| Compound | Symmetry | Case | Method | Calculated band gap [eV] | measured |
|---|---|---|---|---|---|
| Ba2ZrTiO6 | Fm-3m | - | rSCAN | 2.79 | Ba2ZrTiO6 (alloy, Pm-3m): band gap 3.3 eV (diffuse reflectance) |
| Cs2Sn2Cl3Br3 | P-4m2 | - | HSE06@PBE | 1.44 | CsSnCl1.5Br1.5 (alloy, Pm-3m): band gap 2.26 eV (diffuse reflectance) |
| ordered W0.5Mo0.5S2 | - | two-dimensional crystal | HSE06@PBE | 2.40 | - |
| Sr2CaMoO6 | Fm-3m | external pressure of 2 GPa | HSE06 hybrid DFT | 3.45 | Sr2CaMoO6 (P21/c) at ambient pressure: optical gap 2.7 eV (at room temperature, from the onset of optical absorption) |